| compound | space group | system | experimental value | functional | remark | result |
|---|---|---|---|---|---|---|
| antiperovskite Ti3TlC | - | - | - | GGA-PBE | without LO-TO splitting | ω_max(Γ) 623 cm⁻¹ |
| TaMo3S8 | #187 | +4.5% biaxial strain in the (0001) plane, other dimensions held | - | DFT-LDA | - | computed band-gap energy 0.0 eV |
| LaZn2AlAs | #129 | - | - | PET-OMat-S (machine-learned potential) | - | cell volume per atom 21 Å^3/atom |
| Zn4HfSiO8 | I-4 | - | - | GGA-PBE | doubtful: it includes the strain energy of another functional's geometry | formation enthalpy -2.1 eV/atom |
| EuClBr | #62 | - | - | PBE+U | - | maximum local spin moment 6.740 μB |
| B1 AgCl | - | +1.5% uniaxial strain along [001] | unstrained AgCl (Fm-3m): volume = 21.33 Å³/atom (diffraction) | GFN1-xTB (tight binding) | - | cell volume per atom 22 Å^3/atom |
| Mg2PCl | P-6m2 | - | - | r²SCAN | without LO-TO splitting | ω_max(Γ) 345 cm⁻¹ |
| ZrSnN2Cl2 | - | nanosheet, -1% biaxial strain in its plane | - | HSE06@PBE | - | computed minimum direct band gap 2.918 eV |
| hexagonal HfB2 | - | +1.6% biaxial strain in the (0001) plane | - | DFT-LDA | - | DOS within ~0.2 eV of EF 0.106 states/eV per atom; energy relative to the unstrained structure 9.350 meV/atom; mean in-plane stress (negative in compression) 9.585 GPa |
| HfO2 | Pca21 | -2.4% uniaxial strain along [010] | unstrained HfO2 (phase not stated): density = 10.2 g/cm³ | GGA-PBEsol | - | a-axis lattice constant 5.249 angstrom; lattice parameter b 4.878 angstrom; c-axis length 5.052 angstrom; theoretical density 10.81 g/cm³; average nearest-neighbor distance ⟨dNN⟩ 2.037 angstrom; shortest O–X distance (X in the first shell) 2.005 angstrom |
| YSc2InN4 | #119 | - | - | r2SCAN+D3(BJ) | - | cell volume per atom 12 Å^3/atom |
| CuAl3 | #221 | - | - | PET-OMAD-S (machine-learned potential) | - | compression modulus 85 GPa |
| rutile TiO2 | - | +2% uniaxial strain along [100] | unstrained TiO2 (rutile, P42/mnm): band gap = 3.0 eV (bulk) | GW (G0W0@PBEsol) | doubtful: the step to a band edge, which was taken from another method's bands, may not hold here | computed band-gap energy 3.3 eV |
| Ag | - | - | volume = 17.05 Å³/atom (293 K, diffraction) | DFT-LDA | - | cell volume per atom 16 Å^3/atom |
| MnFeNi2 | #12 | +2% uniaxial strain along [100], other dimensions held | - | GGA-PBEsol | not the ground state | DOS within ~0.2 eV of EF 1.501 states/eV per atom; average Fermi velocity 2.214 10⁵ m/s; electron spin polarization in an energy window around EF 3.43 %; maximum local spin moment 2.199 μB |
| SnGe3S4 | #12 | - | - | PET-MAD-S 1.6 (machine-learned potential) | - | compression modulus 45 GPa |
| MgAuN | #216 | - | - | LAK | - | formation enthalpy 0.4 eV/atom |
| matlockite-type BiOCl | - | -1% uniaxial strain along [001] | unstrained BiOCl (P4/nmm): refractive index = 2.15 (at 589 nm, 298 K); unstrained BiOCl (bismoclite, P4/nmm): size of the birefringence = 0.03 (at 589 nm) | PBE+D3(BJ) | - | lowest Γ-point phonon frequency excluding acoustic modes (imaginary reported as negative) 70.22 cm⁻¹; one-third of the trace of the high-frequency dielectric tensor 6.210; static refractive index n(0) averaged over directions 2.492; birefringence Δn (ne − no) -0.259 |
| SrH4O3 | #26 | -0.8% biaxial strain in the (100) plane | - | HSE06@PBE | - | computed band-gap energy 6.2 eV |
| Mg4SnSiO8 | #216 | - | - | GGA-PBE | - | Hill shear modulus 77.96 GPa; Young's modulus (Voigt–Reuss–Hill average) 199.3 GPa; single-crystal elastic constant C11 227.5 GPa; single-crystal elastic constant C12 110.9 GPa; single-crystal elastic constant C44 94.68 GPa |
| Ta5NbN6 | #44 | +1.6% biaxial strain in the (001) plane | - | GGA-PBEsol | - | computed band-gap energy 0.0 eV |
| WTiO4 | #119 | +1.5% biaxial strain in the (001) plane | - | r²SCAN | - | a-axis lattice constant 3.970 angstrom; c-axis length 8.590 angstrom; theoretical density 7.255 g/cm³; average nearest-neighbor distance ⟨dNN⟩ 1.987 angstrom; shortest Ti–X distance (X in the first shell) 1.988 angstrom; first-shell Ti bond distance (max.) 2.085 angstrom |
| Hf2ZrTi2N5 | Imm2 | +1% biaxial strain in the (001) plane | - | GGA-PBEsol | - | DOS within ~0.2 eV of EF 0.360 states/eV per atom; energy relative to the unstrained structure 3.580 meV/atom; mean in-plane stress (negative in compression) 5.253 GPa |
| Zr2TiVC4 | #47 | +2% uniaxial strain along [100] | - | GGA-PBE | - | cell volume per atom 12 Å^3/atom |